Calculated properties

Within revTPSS, CoNi3Mn4 in Im-3m is found to have a density of states N(E) averaged over approximately EF ± 0.4 eV of 0.485 states/eV per atom, a spin polarization near the Fermi level of -13.53 % and a largest single-site spin moment (m_max) of 3.512 μ_B.
Within r2SCAN meta-GGA, the MgIn2 (10-10) surface in P-62m, hexagonal (film 9.7 angstroms in thickness) is found to have a surface energy per unit area of 0.52 J/m^2.
The (110) surface of MnRhCoSi in F-43m (8.1 Å film) was studied in GGA-PBEsol, where its total magnetic moment per atom equals 1.11 μ_B/atom.
Within mBJ, Zn_Cd in CsAgCdTe2 in I-4m2, tetragonal (1 out of 5) is found to have a computed largest spacing between adjacent energy levels near the Fermi level of 1.772 eV and a computed energy of the lowest unoccupied state relative to the highest occupied state of 1.772 eV.
Within GGA-PBEsol, Al_Si in LaV2Si2C in P4/mmm, tetragonal (1 out of 8) is found to have a substitutional energy of 0.89 eV.
Within BEEF-vdW, the Ca3Ag2Ge4 (010) surface in C2/m, monoclinic (film 8.7 angstroms in thickness) is found to have a work function Φ of 3.74 eV.
Within GGA-PBEsol, neutral V_Ga (8-fold site) in MnGa3 in P4_2/mnm, tetragonal (32-atom host supercell) is found to have a density of states N(E) averaged over approximately EF ± 0.4 eV of 0.431 states/eV per atom, a spin polarization near the Fermi level of -4.14 %, a net spin magnetic moment per cell of 3.395 μ_B and a largest single-site spin moment (m_max) of 1.004 μ_B.
Pb2SO4F2 in C2/c was studied in HSE06 hybrid DFT, where its V/N equals 14.8 A^3/atom. When it is measured, the volume is 14.53 Å³/atom (diffraction).
Cl_Te (site 4 of 4) in Pb7SSe2Te4 in P1, triclinic (1 out of 8) was studied in MACE-MPA-0 (machine-learned potential), where its substitutional energy equals -0.99 eV.
Zr2N2Se in P6_3/mmc, hexagonal was studied in r2SCAN meta-GGA, where its enthalpy of formation equals -1.90 eV atom⁻¹.
Ge substituting for Bi in Ba2LuBiO6 in C2/m (1 in 4) was studied in r2SCAN meta-GGA, where its substitutional energy equals -0.42 eV.
Within GGA-PBEsol, N_O in SrHOBr in C2/m, monoclinic (1 out of 8) is found to have a net spin magnetic moment per cell of 1 μ_B and a largest single-site spin moment (m_max) of 0.281 μ_B.
Within rVV10, Ge2MgSb7Te14 in Cm, monoclinic (large pair separation) (remark: doubtful: the reference from which the result counts may be unsound) is found to have a pair interaction energy (negative = attractive) of 0.083 eV.
Within PET-OMAD-S (machine-learned potential), the Y5PtZn4 (101) surface in P4/mmm, tetragonal (film 6.9 angstroms in thickness) is found to have a surface energy per unit area of 1.18 J/m^2.
The (010) surface of CoNiTe4 in C2/m (3.8 Å film) was studied in AM05, where its work function Φ equals 4.30 eV.
Within GGA-PBEsol, neutral V_Se (next to 2 Sb and 1 Sc) in a sheet of ScSbSe2Te (30-atom host supercell, chemical potentials taken from the elemental phases) is found to have an E_f of 2.15 eV.